First-principles data

compound & symmetry & experiment & theory & remark & result \\
\hline
Ni$_{2}$TiSb & Fm-3m & - & LDA (VWN) & - & N(E) within ~0.2 eV of E$_{F}$ 0.559 states/eV per atom; Fermi-surface average of v$_{F}$ 3.903 10⁵ m/s \\
V2MoSe4Te2 & P-6m2 & - & rev-vdW-DF2 & - & average volume per atom 22.3 Å^3/atom \\
In$_{2}$CuAgS$_{4}$ & P1 & - & DFT-PBEsol & - & E − E(I-42m ordering) 28.93 meV per atom \\
Cs2PdTe2 & Immm & - & MACE-MPA-0 (machine-learned potential) & without LO-TO splitting & highest optical phonon frequency at Γ 180 cm^-1 \\
calcium metaantimonate (CaSb$_{2}$O$_{6}$) & P4/mmm & CaSb2O6 (P-31m): volume 13.27 Å³/atom (294 K, diffraction) & DFT-PBEsol & - & average volume per atom 13.3 Å^3/atom \\
RaCrS2 & P4/nmm & - & DFT-HSE06 & doubtful: it includes the strain energy of another functional's geometry & formation energy per atom -1.57 eV per atom \\
HfZrTi2Pd2 & P4mm & - & DFT-r2SCAN & - & average volume per atom 17.8 Å^3/atom \\
Ba2ZrSTe2Se & Immm & - & PET-MAD-S 1.6 (machine-learned potential) & - & average volume per atom 32.9 Å^3/atom \\